Calculations on the (110) surface of ordered Zr0.5Ti0.5N (space group P4/mmm) (d_slab = 8.8 Å) with PBEsol yield a work function of 2.35 eV.
Calculations on the (110) surface of L21 LuCu2In (d_slab = 9.1 Å) with PBE+D3(BJ) yield a work function of 3.77 eV.
Calculations on the (111) surface of indium metal (In) (space group Im-3m) (d_slab = 9.9 Å) with PBE+D3(BJ) yield a work function of 3.79 eV. Experiment gives In (I4/mmm) a work function of 4.02 eV.
Calculations on a two-dimensional structure of MoReS4 (space group Pmmn) (layer count 1) with PBE+D3(BJ) yield a work function of 4.48 eV.
Calculations on the (100) surface of Pt2Si (space group I4/mmm) (3.9 Å film) with PBEsol yield a work function of 5.45 eV. In experiments on Pt2Si (I4/mmm), the work function is 5.6 eV.
Calculations on a Sn_Sb center (next to 2 Se and 4 Te) in a sheet of ScBiSb2Se3Te3 (site fraction 1/4) with PBE (remark: doubtful) yield a work function of 5.45 eV.
With PBE, we obtain for the (11-20) surface of HfZr (space group P-6m2) (9.7 Å film) a work function of 3.16 eV.
With PBEsol, we obtain for the (001) surface of cubic zirconium(III) nitride (d_slab = 6.8 Å) a work function of 2.24 eV. In the lab, ZrN (Fm-3m) shows a work function of 3.9 eV.
With revPBE, we obtain for the (100) surface of white tin (elemental tin) (d_slab = 8.9 Å) a work function of 3.99 eV. Experiment gives the (100) surface of Sn (I41/amd) a work function of 4.4 eV ((100) face).
Calculations on the (110) surface of Ta3Ti (space group Fm-3m) (d_slab = 4.7 Å) with r²SCAN yield a work function of 4.46 eV.
Calculations on the (11-20) surface of h-tungstia (space group P6/mmm) (d_slab = 5.0 Å) with PBE yield a work function of 5.84 eV. Measurements on WO3 (phase not stated) find a work function of 6.7 eV (approximate, oxide layer formed on WSe2).
With WC, we obtain for the (10-10) surface of Zr2BC (space group R-3m) (d_slab = 4.8 Å) a work function of 3.53 eV.
With optB86b-vdW, we obtain for In substituting for Si in a sheet of SiTe2 (25% In) (remark: doubtful) a work function of 5.13 eV.
Calculations on the (100) surface of TaV (space group P21/m) (d_slab = 8.3 Å) with PBE yield a work function of 3.74 eV.
With r²SCAN, we obtain for a two-dimensional structure of carbon (C) (space group R-3m) (2 ML) (remark: doubtful) a work function of 4.33 eV. When C (graphene, P63/mmc) is measured, the work function is 4.6 eV (monolayer).
Calculations on a P_Se center (next to 3 Ti) in a sheet of TaTi2Se6 (doped with 5.56% phosphorus) with r²SCAN yield a work function of 5.21 eV.
With PBE, we obtain for the (110) surface of AgSn2 (space group I4/mmm) (d_slab = 9.1 Å) a work function of 4.21 eV.
Calculations on the (100) surface of Sr2FeO3Cl (space group P4/nmm) (d_slab = 9.7 Å) with r²SCAN (remark: not the ground state) yield a work function of 3.06 eV.
With LDA, we obtain for the (100) surface of RuNiGe2 (space group P21) (4.8 Å film) a work function of 4.67 eV.
Calculations on the (010) surface of SnPbSi4Ge6 (space group Cm) (12.2 Å film) with r²SCAN yield a work function of 4.87 eV.
With PBEsol, we obtain for the (111) surface of fluorite-type platinum dialuminide (space group Fm-3m) (d_slab = 10.2 Å) a work function of 4.26 eV.
With PBEsol, we obtain for the (10-10) surface of YSc2N3 (space group P-3m1) (d_slab = 5.6 Å) a work function of 3.76 eV.
Calculations on the (100) surface of PtPdSi (space group C2/m) (d_slab = 6.5 Å) with PBEsol yield a work function of 4.72 eV.
With r²SCAN+rVV10, we obtain for the (10-10) surface of ZrTi2N3 (space group P-3m1) (d_slab = 8.0 Å) a work function of 4.10 eV.
Calculations on the (001) surface of elemental silicon-II (d_slab = 10.5 Å) with revPBE yield a work function of 4.21 eV. Experiment gives Si (Fd-3m) a work function of 4.8 eV (single crystal, (001) face, clean 2x1 reconstructed surface, doping below 1e18 cm-3, photoemission yield spectroscopy).
Calculations on the (010) surface of Ni2GeSi (space group P21/m) (3.4 Å film) with PW91 yield a work function of 4.50 eV.
With revPBE+D3(BJ), we obtain for a Te_I center in a sheet of MgBrI (site fraction 1/12) (remark: doubtful) a work function of 5.36 eV.
Calculations on the (110) surface of YPdGe (space group F-43m) (4.5 Å film) with PBE yield a work function of 3.15 eV.
Calculations on the (100) surface of CoNiGeSi (space group P21) (d_slab = 13.7 Å) with WC yield a work function of 4.66 eV.
Calculations on a Sb_Te center in a sheet of molybdenum(IV) telluride (MoTe2) (doped with 7.14% antimony) with PBE (remark: doubtful) yield a work function of 4.84 eV.
Calculations on the (001) surface of B1 indium mononitride (d_slab = 11.8 Å) with rSCAN (remark: doubtful) yield a work function of 4.47 eV.
Calculations on the (100) surface of α-tungsten diphosphide (d_slab = 14.9 Å) with LDA yield a work function of 4.90 eV.